## rocksalt EuTe
vdW-DF3-opt2 results
remark: without LO-TO splitting
highest zone-center phonon frequency: 120 cm⁻¹
expt.: EuTe (Fm-3m): highest zone-centre phonon 109.5 cm⁻¹ (film, 5 K, far-infrared transmission)

## AgBiP2Se6 in R-3
PBE0 results
formation energy: -0.25 eV per atom

## 2-MnP₄
r²SCAN results
volume: 14.6 Å³ per atom
expt.: volume 14.61 Å³/atom (diffraction)

## W10O29 in P2/m
optB86b-vdW results
net magnetic moment: 0.00 μB per atom

## rutile GeO₂
HSE06+D3 results
lattice constant a: 4.379 Å
lattice constant c: 2.854 Å
expt.: a = 4.395, c = 2.86 Å (X-ray diffraction)

## ferroelectric NaNO₂
BEEF-vdW results
remark: without LO-TO splitting
highest zone-center phonon frequency: 1306 cm⁻¹
expt.: highest zone-centre phonon 1327 cm⁻¹ (powder, Raman)

## monoclinic Li(H₂SeO₃)(HSeO₃) in Pc, no. 7, on the r2SCAN structure
PBEsol-1/2 results
calculated band gap: 5.63 eV
expt.: optical gap 4.9 eV (single crystal, 298 K, approximate value, optical absorption edge)

## rhombohedral K₃B₆O₁₀Br in R3m, no. 160
revPBE results
volume: 14.1 Å³ per atom
expt.: volume 13.08 Å³/atom (293 K, diffraction)

## tetragonal BaMn₂Sb₂ in I4/mmm, no. 139
revPBE results
remark: in its own antiferromagnetic order
net magnetic moment: 0.00 μB per atom

## orthorhombic Cs₂Ba₃(P₂O₇)₂ in P2₁2₁2₁, no. 19
HSE06 results
formation energy: -2.74 eV per atom

## beta-K₃AlF₆ in I4/m, no. 87
HSE06+D3 results
formation energy: -3.38 eV per atom
expt.: K3AlF6 (tetragonal, I41/a): formation enthalpy -3326.3 kJ/mol (298 K)

## orthorhombic perovskite SmScO₃
revPBE+D3 results
static dielectric constant: 25.5
expt.: static permittivity 24 (capacitance at room temperature)

## NaCl-type CaSe
PBE results
isotropic shear modulus: 32.4 GPa
isotropic Young's modulus: 79.3 GPa
isotropic Poisson's ratio: 0.224
elastic constant C11: 105 GPa
elastic constant C12: 19.5 GPa
elastic constant C13: 19.5 GPa

## tetragonal TmNi₂B₂C in I4/mmm, no. 139
BEEF-vdW results
longitudinal speed of sound: 5.84 km/s
transverse speed of sound: 2.97 km/s
Debye temperature: 442 K
expt.: TmNi2B2C (phase not stated): Debye temperature 320 K (1.5 to 400 K, calorimetric, specific heat)

## orthorhombic CsYCdSe₃ in Cmcm, no. 63
BLYP results
formation energy: -1.43 eV per atom

## pyrite-type PtSb₂
HSE06 results
elastic constant C33: 259 GPa
elastic constant C44: 60.8 GPa
elastic constant C66: 60.8 GPa
expt.: C44 59 GPa (pyrite, single crystal, 298 K, ultrasonic pulse-echo)